Calculated properties

## tin (Sn) in P6$_3$/mmc
DFT (LDA) results
volume: 32.9 Å³/atom
observed: Sn (I41/amd): volume = 27.05 Å³/atom (diffraction)